DFT results

Calculations on TaNbVN3 (P-6) (-1.5% biaxial strain in the (0001) plane) with DFT (PBE) yield a unit cell dimension a of 5.056 angstrom, a lattice parameter c of 2.862 angstrom, a mass density of 9.614 g/cm³, an average nearest-neighbor distance ⟨dNN⟩ of 2.044 angstrom, a min. V–1NN distance of 2.086 angstrom and a maximum first-shell V–neighbour separation r_max of 2.086 angstrom. With DFT (PBEsol), we obtain for rhombohedral TaNb2MoCo8 (R3m, No. 160) (+2% biaxial strain in the (0001) plane) a unit cell dimension a of 4.770 angstrom, a lattice parameter c of 22.61 angstrom, a mass density of 10.45 g/cm³, an average nearest-neighbor distance ⟨dNN⟩ of 2.442 angstrom, a min. Nb–1NN distance of 2.639 angstrom and a maximum first-shell Nb–neighbour separation r_max of 2.978 angstrom. With DFT (PBEsol), we obtain for tetragonal Sr3HfTiO7 (I4mm, No. 107) (-1.5% uniaxial strain along [001]) a unit cell dimension a of 4.020 angstrom, a lattice parameter c of 20.14 angstrom, a mass density of 6.136 g/cm³, an average nearest-neighbor distance ⟨dNN⟩ of 2.111 angstrom, a min. O–1NN distance of 1.899 angstrom and a maximum first-shell O–neighbour separation r_max of 2.066 angstrom. Calculations on rhombohedral ordered Ga0.2Al0.8As (R3m, No. 160) (+0.5% biaxial strain in the (11-20) plane) with DFT (PBEsol) yield a unit cell dimension a of 4.027 angstrom, a lattice parameter c of 49.40 angstrom, a mass density of 3.981 g/cm³, an average nearest-neighbor distance ⟨dNN⟩ of 2.461 angstrom, a min. As–1NN distance of 2.460 angstrom and a maximum first-shell As–neighbour separation r_max of 2.471 angstrom. With DFT (PBE), we obtain for trigonal Na2LiClBr2 (P3m1, No. 156) (-2% biaxial strain in the (0001) plane) a unit cell dimension a of 3.975 angstrom, a lattice parameter c of 10.17 angstrom, a mass density of 2.961 g/cm³, an average nearest-neighbor distance ⟨dNN⟩ of 2.812 angstrom, a min. Cl–1NN distance of 2.708 angstrom and a maximum first-shell Cl–neighbour separation r_max of 2.830 angstrom. With DFT (PBE), we obtain for tetragonal Ta2NbRu3 (P4/mmm, No. 123) a unit cell dimension a of 3.074 angstrom, a lattice parameter c of 10.22 angstrom, a mass density of 13.03 g/cm³, an average nearest-neighbor distance ⟨dNN⟩ of 2.711 angstrom, a min. Nb–1NN distance of 2.877 angstrom and a maximum first-shell Nb–neighbour separation r_max of 3.416 angstrom. Calculations on tetragonal ordered Hf0.5Zr0.5N (P4/nmm, No. 129) with DFT (PBEsol) yield a unit cell dimension a of 3.195 angstrom, a lattice parameter c of 18.13 angstrom, a mass density of 10.69 g/cm³, an average nearest-neighbor distance ⟨dNN⟩ of 2.245 angstrom, a min. Zr–1NN distance of 2.259 angstrom and a maximum first-shell Zr–neighbour separation r_max of 2.306 angstrom. With DFT (PBEsol), we obtain for tetragonal Cd2ZnN2 (I4/mmm, No. 139) a unit cell dimension a of 3.377 angstrom, a lattice parameter c of 12.69 angstrom, a mass density of 7.303 g/cm³, an average nearest-neighbor distance ⟨dNN⟩ of 2.064 angstrom, a min. Zn–1NN distance of 1.839 angstrom and a maximum first-shell Zn–neighbour separation r_max of 1.839 angstrom. With DFT (PBEsol), we obtain for tetragonal BaTiO3 (P4mm, No. 99) (+1% biaxial strain in the (110) plane) a unit cell dimension a of 3.979 angstrom, a lattice parameter c of 4.089 angstrom, a mass density of 5.983 g/cm³, an average nearest-neighbor distance ⟨dNN⟩ of 2.093 angstrom, a min. Ba–1NN distance of 2.793 angstrom and a maximum first-shell Ba–neighbour separation r_max of 2.913 angstrom. In experiments on unstrained BaTiO3 (P4mm), a = 4.01 Å and the density is 6.017 g/cm³ (theoretical (fully dense) density). With DFT (PBE), we obtain for monoclinic InGa2Al3N6 (Cm, No. 8) a unit cell dimension a of 11.92 angstrom, a lattice parameter b of 3.222 angstrom, a lattice parameter c of 7.662 angstrom, a mass density of 4.900 g/cm³, an average nearest-neighbor distance ⟨dNN⟩ of 1.938 angstrom and a β (conventional cell) of 105.0 degrees. With DFT (PBEsol), we obtain for hexagonal Ta2SnPbS4 (P-6m2, No. 187) a unit cell dimension a of 3.305 angstrom, a lattice parameter c of 35.22 angstrom, a mass density of 8.133 g/cm³ and an average nearest-neighbor distance ⟨dNN⟩ of 2.556 angstrom. With DFT (PBE), we obtain for tetragonal Sr3HfTi2O9 (P4/mmm, No. 123) a unit cell dimension a of 4.028 angstrom, a lattice parameter c of 11.98 angstrom, a mass density of 5.822 g/cm³, an average nearest-neighbor distance ⟨dNN⟩ of 2.141 angstrom, a min. Hf–1NN distance of 2.014 angstrom and a maximum first-shell Hf–neighbour separation r_max of 2.109 angstrom. With DFT (PBEsol), we obtain for hexagonal Na3Sb (P63/mmc) (-1.5% biaxial strain in the (0001) plane) a unit cell dimension a of 5.224 angstrom, a lattice parameter c of 9.463 angstrom, a mass density of 2.832 g/cm³, an average nearest-neighbor distance ⟨dNN⟩ of 3.084 angstrom, a min. Sb–1NN distance of 3.016 angstrom and a maximum first-shell Sb–neighbour separation r_max of 3.405 angstrom. Experiment gives unstrained Na3Sb (Na3As type, P63/mmc) a = 5.366 Å and a density of 2.67 g/cm³. Calculations on trigonal ordered MoS1.75Se0.25 (P3m1, No. 156) (-0.5% biaxial strain in the (0001) plane) with PBE+D3(BJ) yield a unit cell dimension a of 3.147 angstrom, a lattice parameter c of 24.33 angstrom, a mass density of 5.466 g/cm³, an average nearest-neighbor distance ⟨dNN⟩ of 2.407 angstrom, a min. Mo–1NN distance of 2.391 angstrom and a maximum first-shell Mo–neighbour separation r_max of 2.511 angstrom. Calculations on tetragonal MnGa2Se4 (I-42m, No. 121) (-2.4% biaxial strain in the (001) plane) with DFT (PBE) yield a unit cell dimension a of 5.400 angstrom, a lattice parameter c of 11.94 angstrom, a mass density of 4.868 g/cm³, an average nearest-neighbor distance ⟨dNN⟩ of 2.461 angstrom, a min. Ga–1NN distance of 2.452 angstrom and a maximum first-shell Ga–neighbour separation r_max of 2.452 angstrom. Calculations on orthorhombic ordered W0.75Mo0.25S2 (Imm2, No. 44) with PBE+D3(BJ) yield a unit cell dimension a of 3.153 angstrom, a lattice parameter b of 24.22 angstrom, a lattice parameter c of 5.461 angstrom, a mass density of 7.198 g/cm³, an average nearest-neighbor distance ⟨dNN⟩ of 2.404 angstrom and a min. S–1NN distance of 2.399 angstrom. With DFT (PBE), we obtain for trigonal ordered Sn0.375Ge0.625 (P3m1, No. 156) (at 2 GPa) a unit cell dimension a of 4.231 angstrom, a lattice parameter c of 14.12 angstrom, a mass density of 5.457 g/cm³, an average nearest-neighbor distance ⟨dNN⟩ of 2.567 angstrom, a min. Ge–1NN distance of 2.474 angstrom and a maximum first-shell Ge–neighbour separation r_max of 2.662 angstrom. With DFT (PBEsol), we obtain for tetragonal Y2AgO4 (I4/mmm, No. 139) (at 8 GPa) a unit cell dimension a of 3.950 angstrom, a lattice parameter c of 11.10 angstrom, a mass density of 6.704 g/cm³, an average nearest-neighbor distance ⟨dNN⟩ of 2.129 angstrom, a min. Y–1NN distance of 2.245 angstrom and a maximum first-shell Y–neighbour separation r_max of 2.245 angstrom. With DFT (PBE), we obtain for tetragonal SrMgTa2N4 (I-4m2, No. 119) a unit cell dimension a of 4.580 angstrom, a lattice parameter c of 9.246 angstrom, a mass density of 9.075 g/cm³ and an average nearest-neighbor distance ⟨dNN⟩ of 2.183 angstrom. With DFT (PBE), we obtain for monoclinic ordered Rb0.5K0.5LaTe2 (C2/m, No. 12) (+1.5% uniaxial strain along [001]) a unit cell dimension a of 16.94 angstrom, a lattice parameter b of 4.721 angstrom, a lattice parameter c of 8.328 angstrom, a mass density of 4.618 g/cm³, an average nearest-neighbor distance ⟨dNN⟩ of 3.355 angstrom and a min. K–1NN distance of 3.635 angstrom. Calculations on monoclinic ordered SnS1.75Se0.25 (Cm, No. 8) (+3% biaxial strain in the (100) plane) with PBE+D3(BJ) yield a unit cell dimension a of 13.07 angstrom, a lattice parameter b of 3.801 angstrom, a lattice parameter c of 13.15 angstrom, a mass density of 4.573 g/cm³, an average nearest-neighbor distance ⟨dNN⟩ of 2.619 angstrom and a min. Se–1NN distance of 2.723 angstrom. Calculations on tetragonal HfGeSi2O8 (I-4m2, No. 119) (-1.6% biaxial strain in the (001) plane) with DFT (PBE) yield a unit cell dimension a of 6.342 angstrom, a lattice parameter c of 6.109 angstrom, a mass density of 5.883 g/cm³, an average nearest-neighbor distance ⟨dNN⟩ of 1.701 angstrom, a min. O–1NN distance of 1.620 angstrom and a maximum first-shell O–neighbour separation r_max of 1.657 angstrom. With r2SCAN meta-GGA, we obtain for α-CoSO4 (no spin) a unit cell dimension a of 5.138 angstrom, a lattice parameter b of 7.734 angstrom, a lattice parameter c of 6.128 angstrom, a mass density of 4.227 g/cm³ and an average nearest-neighbor distance ⟨dNN⟩ of 1.556 angstrom. When CoSO4 (Cmcm) is measured, a = 5.198 Å (298 K, powder X-ray diffraction, on the paper's own axes). When CoSO4 (low-temperature orthorhombic, NiSO4 type, Cmcm) is measured, the density is 3.87 g/cm³ (powder, 298 K). With DFT (PBEsol), we obtain for monoclinic PbCdS2O6 (Pm, No. 6) (+1% uniaxial strain along [001]) a unit cell dimension a of 4.359 angstrom, a lattice parameter b of 5.229 angstrom, a lattice parameter c of 6.272 angstrom, a mass density of 5.893 g/cm³, an average nearest-neighbor distance ⟨dNN⟩ of 1.733 angstrom and a min. Cd–1NN distance of 2.381 angstrom. Calculations on tetragonal MgLa2O4 (I4/mmm, No. 139) (+0.8% biaxial strain in the (001) plane) with r2SCAN meta-GGA yield a unit cell dimension a of 3.919 angstrom, a lattice parameter c of 12.45 angstrom, a mass density of 6.359 g/cm³, an average nearest-neighbor distance ⟨dNN⟩ of 2.132 angstrom, a min. O–1NN distance of 1.960 angstrom and a maximum first-shell O–neighbour separation r_max of 2.312 angstrom. With r2SCAN meta-GGA, we obtain for InPO4 (Pnma) (-2.4% uniaxial strain along [010]) a unit cell dimension a of 8.989 angstrom, a lattice parameter b of 6.761 angstrom, a lattice parameter c of 4.853 angstrom, a mass density of 4.725 g/cm³, an average nearest-neighbor distance ⟨dNN⟩ of 1.621 angstrom and a min. In–1NN distance of 2.066 angstrom. Experimentally, unstrained InPO4 (Cmcm) has a density of 4.9 g/cm³. Calculations on trigonal ZrSSe (P3m1, No. 156) with PBE+D3(BJ) yield a unit cell dimension a of 3.685 angstrom, a lattice parameter c of 5.886 angstrom, a mass density of 4.851 g/cm³ and an average nearest-neighbor distance ⟨dNN⟩ of 2.598 angstrom. Calculations on monoclinic RuCoNi2Si8 (P2/m, No. 10) (-3% biaxial strain in the (001) plane) with DFT-LDA yield a unit cell dimension a of 6.438 angstrom, a lattice parameter b of 3.659 angstrom, a lattice parameter c of 6.793 angstrom, a mass density of 5.509 g/cm³, an average nearest-neighbor distance ⟨dNN⟩ of 2.275 angstrom and a min. Si–1NN distance of 2.258 angstrom. Calculations on Si8C7Ge (Pm) (-1% biaxial strain in the (100) plane) with DFT (PBEsol) yield a unit cell dimension a of 5.578 angstrom, a lattice parameter b of 3.094 angstrom, a lattice parameter c of 10.57 angstrom, a mass density of 3.519 g/cm³, an average nearest-neighbor distance ⟨dNN⟩ of 1.903 angstrom and a min. C–1NN distance of 1.844 angstrom. Calculations on monoclinic MgSn2O3 (P21/m, No. 11) (+1.2% uniaxial strain along [010]) with PBE+D3(BJ) yield a unit cell dimension a of 5.994 angstrom, a lattice parameter b of 4.044 angstrom, a lattice parameter c of 8.539 angstrom, a mass density of 5.015 g/cm³, an average nearest-neighbor distance ⟨dNN⟩ of 2.085 angstrom and a min. Mg–1NN distance of 1.983 angstrom. With DFT (PBE), we obtain for monoclinic Ge2Sb2Te5 (Cm, No. 8) (+3% uniaxial strain along [001]) a unit cell dimension a of 13.89 angstrom, a lattice parameter b of 6.117 angstrom, a lattice parameter c of 9.938 angstrom, a mass density of 5.774 g/cm³, an average nearest-neighbor distance ⟨dNN⟩ of 2.852 angstrom and a min. Ge–1NN distance of 2.734 angstrom. When unstrained Ge2Sb2Te5 (trigonal, P-3m1) is measured, the density is 6.441 g/cm³ (X-ray density). Calculations on Hf2ZrSiO8 (Cm) with DFT (PBE) yield a unit cell dimension a of 15.77 angstrom, a lattice parameter b of 3.213 angstrom, a lattice parameter c of 6.173 angstrom, a mass density of 6.417 g/cm³, an average nearest-neighbor distance ⟨dNN⟩ of 1.895 angstrom and a β (conventional cell) of 91.40 degrees.